Crystal	Symmetry	System	Theory	Remark	Result	lab value
Cu3RhAl4	Cmmm	-	PBEsol	without LO-TO splitting	highest Γ-point phonon frequency 339 cm⁻¹	-
CdHg₂Se₅Zn₂	I4̄m2	-1% equibiaxial strain in (001)	vdW-DF-cx	-	volume per atom 26.0 Å3/atom	-
La4Ti3O12	R-3	+0.75% biaxial strain in the (0001) plane	PBEsol	-	calculated E_gap 2.93 eV	unstrained La4Ti3O12 (R-3): band gap = 3.9 eV (powder, diffuse reflectance)
Li3SbSe4	I-42m	-	PBEsol	-	calculated direct band gap 1.472 eV	-
Cu₂LaPd	R3m	-	PBEsol	-	DOS within ~0.2 eV of E_F 0.510 states/eV per atom; average v_F 4.150 10⁵ m/s; polycrystalline shear modulus in the Voigt-Reuss-Hill approximation 29.16 GPa; E_VRH 78.91 GPa; elastic stiffness c11 147.1 GPa; elastic stiffness c12 69.87 GPa	-
BCu₂InSe₂Te₂	P1	-	PBEsol	-	formation enthalpy -0.11 eV atom⁻¹	-
Cd₂Mg₂S₅Zn	Cm	-	HSE06	-	incompressibility 62 GPa	-
Sr2Li2CoO2S2	I4/mmm	+1.5% uniaxial strain along [001], other dimensions held	HSE06	-	largest on-site spin moment 2.430 Bohr magnetons	-
Au₄In₂La	I4/mmm	-	AM05	doubtful: it includes the strain energy of another functional's geometry	formation enthalpy -0.50 eV atom⁻¹	-
Al₂GaIn₅O₁₂	P1	-	HSE06	-	volume per atom 11.4 Å3/atom	-
L12 Pt₃Zr	Pm3̄m	+1.5% equibiaxial strain in (001)	HSE06	without LO-TO splitting	highest Γ-point phonon frequency 169 cm⁻¹	-
AlNi₂Ta	P4/mmm	-	PBEsol	doubtful	average v_F 4.345 10⁵ m/s	-
ilmenite NiTiO3	R-3	-	PET-OMat-S (machine-learned potential)	not the ground state; without LO-TO splitting	highest Γ-point phonon frequency 682 cm⁻¹	highest zone-centre phonon = 705 cm⁻¹ (powder, Raman spectroscopy)
Fe₂IrRuSn₄Sr₂	C222	lattice fixed to that of Sr₂IrRuFe₂Ge₄	PET-OMat-S (machine-learned potential)	without LO-TO splitting	highest Γ-point phonon frequency 309 cm⁻¹	-
CN₂Zn	R3̄m	-	r2SCAN	-	D_calc 4.118 g cm⁻³; average nearest-neighbor distance ⟨d_NN⟩ 1.465 Å; length of lattice vector a 3.240 Å; unit-cell parameter c 14.03 Å; average Zn-site bond length (6 nearest neighbors) 2.175 Å	-
Hg₃Mg₃S₄Se₂	P4mm	-	PET-OMat-S (machine-learned potential)	-	elastic stiffness c44 29.46 GPa; Poisson's ratio (Voigt–Reuss–Hill average) 0.291; longitudinal wave velocity of the polycrystalline aggregate 3.885 km s⁻¹; isotropic aggregate V_S 2.110 km s⁻¹; θ_D from elastic constants 253.7 K	-
Hf₂S₅Te₃Zr₂	Pm	-	r²SCAN+D3(BJ)	-	length of lattice vector a 6.487 Å; unit-cell edge length b 3.718 Å; unit-cell parameter c 13.04 Å; D_calc 5.732 g cm⁻³; average nearest-neighbor distance ⟨d_NN⟩ 2.629 Å; β angle of the conventional unit cell 94.24 degrees	-
InAl3Ga3P4Sb3	Cm	+1.5% biaxial strain in the (001) plane	PBEsol	-	strain energy E_s 3.919 meV/atom; direction-averaged in-plane stress σ_ip (positive for tension) 1.702 GPa	-
ZrIn2Ga	I4/mmm	at 1 GPa	HSE06	without LO-TO splitting	highest Γ-point phonon frequency 197 cm⁻¹	-
GaHf₂O	R3m	-	MACE-MPA-0 (machine-learned potential)	doubtful: it relaxed to a cell whose proportions differ from the given one's by over 8%	softest optical mode frequency at q = 0 (negative if unstable) 71.63 cm⁻¹	-
Cs3RbSe2	P-4m2	-	PET-MAD-S 1.6 (machine-learned potential)	-	formation enthalpy -1.28 eV atom⁻¹	-
AgBF₄	Cmcm	-	PET-MAD-S 1.6 (machine-learned potential)	-	formation enthalpy -2.52 eV atom⁻¹	-
LiO₆Pb₂Sc	R3	ε_[112̄0] = +0.8%, uniaxial	r2SCAN	without LO-TO splitting	highest Γ-point phonon frequency 587 cm⁻¹	-
AuIRb₂	Fm3̄m	lattice fixed to that of Cs₂AuI	HSE06	-	calculated E_gap 3.23 eV	-